{"formula": "O'3-NaNiO₂", "lab value": "a = 5.321, b = 2.844, c = 5.582 Å (powder diffraction, on the paper's own axes)", "xc": "vdW-DF3-opt2", "lattice constant a [angstrom]": 5.399, "b-axis length [angstrom]": 2.843, "c lattice constant [angstrom]": 5.536, "lattice angle β [°]": 111.11}
{"formula": "CuFeS2", "sg": "I-42d", "lab value": "a = 5.289, c = 10.423 Å (diffraction)", "xc": "revTPSS", "lattice constant a [angstrom]": 5.243, "c lattice constant [angstrom]": 10.292}
{"formula": "Cs₂CdGe₃Se₈", "sg": "P2₁2₁2₁", "lab value": "a = 7.705, b = 12.682, c = 17.821 Å (293 K, diffraction, on the paper's own axes)", "xc": "LAK", "lattice constant a [angstrom]": 7.884, "b-axis length [angstrom]": 13.103, "c lattice constant [angstrom]": 18.270}
{"formula": "L21 Ni₂MnIn", "lab value": "a = 6.071 Å (X-ray diffraction)", "xc": "PBE+D3", "lattice constant a [angstrom]": 5.994}
{"formula": "Eu₃Fe₅O₁₂ garnet", "lab value": "a = 12.498 Å (garnet)", "xc": "revPBE+D3", "lattice constant a [angstrom]": 12.489}
{"formula": "scacchite (MnCl₂)", "sg": "R3̄m", "lab value": "a = 3.711, c = 17.59 Å (scacchite, 298 K, X-ray diffraction)", "xc": "HSEsol", "lattice constant a [angstrom]": 3.660, "c lattice constant [angstrom]": 18.744}
{"formula": "ZnBr₂", "sg": "I4₁/acd", "lab value": "a = 11.389, c = 21.773 Å (diffraction)", "xc": "r²SCANh", "lattice constant a [angstrom]": 11.801, "c lattice constant [angstrom]": 21.550}
{"formula": "Laves phase CsBi₂", "lab value": "a = 9.76 Å (C15 Cu2Mg type)", "xc": "vdW-DF3-opt2", "lattice constant a [angstrom]": 9.687}